vacancy-ordered double perovskite Cs2ZrCl6: theory against experiment

### Lattice constant a
| source | value | notes |
|---|---|---|
| expt. | 10.41 Å | J1_1 (K2PtCl6 type) |
| DFT (PBEsol) | 10.41 Å | calculated |
| DFT (r2SCAN) | 10.48 Å | calculated |
| DFT (PBE) | 10.77 Å | calculated |
| hybrid DFT (HSE06) | 10.66 Å | calculated |

### Volume
| source | value | notes |
|---|---|---|
| expt. | 31.50 Å³/atom | diffraction |
| expt. | 31.31 Å³/atom | diffraction |
| revTPSS | 33.54 Å³/atom | calculated |
| PET-MAD-S 1.6 (machine-learned potential) | 32.11 Å³/atom | calculated |
| DFT (PBE) | 34.68 Å³/atom | calculated |
| SevenNet-l3i5 (machine-learned potential) | 34.64 Å³/atom | calculated |
| PET-OMat-S (machine-learned potential) | 34.66 Å³/atom | calculated |
| hybrid DFT (HSE06) | 33.69 Å³/atom | calculated |
| DFT (PBEsol) | 30.83 Å³/atom | calculated |
| DFT (r2SCAN) | 32.03 Å³/atom | calculated |
| PET-OMAD-S+D3(BJ) (machine-learned potential) | 28.22 Å³/atom | calculated |
| LAK | 31.23 Å³/atom | calculated |
| HSEsol | 31.35 Å³/atom | calculated |
| HSE06+D3 | 30.28 Å³/atom | calculated |
| r2SCAN+rVV10 | 30.46 Å³/atom | calculated |

### Formation energy
| source | value | notes |
|---|---|---|
| expt. | -1992 kJ/mol, or -2.294 eV/atom | formation enthalpy, 298 K |
| DFT (PBE) | -2.063 eV/atom | calculated |
| HSEsol | -2.201 eV/atom | calculated |
| HSE06+D3 | -2.303 eV/atom | calculated |
| DFT (PBEsol) | -2.092 eV/atom | calculated |
| r2SCAN+rVV10 | -2.402 eV/atom | calculated |
| PET-OMat-S (machine-learned potential) | -2.21 eV/atom | calculated |
| DFT (r2SCAN) | -2.33 eV/atom | calculated |